PBEsol gives a neutral vacancy on the W sublattice (VW) (site 1 of 2) in monoclinic W4Mo3 [C2/m, No. 12] (28-atom cell) a mean density of states in a window of roughly ±0.4 eV centred on E_F of 0.579 states/eV per atom.
r2SCAN predicts that the (110) chalcopyrite GaAlAs2 surface (18.0 Å film) has a VBM depth below vacuum of 5.38 eV.
PBEsol+D3(BJ) gives the (100) orthorhombic silver antimony sulfide surface [Pnma, No. 62] (12.3 Å film) a calculated energy band gap of 0.58 eV. Experiment gives bulk AgSbS2 (miargyrite, monoclinic, Cc) a band gap of 1.72 eV (powder, diffuse reflectance spectroscopy).
PBEsol predicts that W2GeSi3 [Immm] has a calculated energy band gap of 0.00 eV.
HSE06 gives hexagonal UHg2 [P6/mmm, No. 191] a mean density of states in a window of roughly ±0.2 eV centred on E_F of 0.330 states/eV per atom, a degree of spin polarisation around E_F of 4.94 % and a max. atomic spin moment m_s of 2.723 Bohr magnetons.
PET-OMat-S (machine-learned potential) predicts that monoclinic Zr2WTiTe8 [C2/m, No. 12] (remark: doubtful: it includes the strain energy of another functional's geometry) has a formation energy of -0.57 eV per atom.
PBEsol gives tetragonal Ti3CoZn2 [P4/mmm, No. 123] a bulk modulus B of 144 GPa.
SOGGA predicts that trigonal NaLiNb2Se4 [P-3m1, No. 164] has a m_e* of 0.55 m_0.
r2SCAN predicts that the (100) tetragonal TmNi2P2 surface [I4/mmm, No. 139] (3.8 Å film) has a mean density of states in a window of roughly ±0.2 eV centred on E_F of 0.951 states/eV per atom, a degree of spin polarisation around E_F of -54.20 % and a max. atomic spin moment m_s of 1.488 Bohr magnetons.
r²SCAN+rVV10 gives the (10-10) surface of wurtzite LiBr [P63mc] (7.2 Å film) an electron affinity χ of 1.71 eV.
PET-OMAD-S (machine-learned potential) predicts that a neutral vacancy on the Ti sublattice (VTi) (site 2 of 2) in trigonal Ti2Mo2SSe7 [P3m1, No. 156] (36-atom cell, from the pure elements) (remark: doubtful: it includes the strain energy of another functional's geometry) has an E_form of 4.19 eV.
r²SCAN+D3(BJ)-ATM gives the (11-20) rhombohedral InAlO3 surface [R3c, No. 161] (7.7 Å film) an electron affinity χ of 4.34 eV.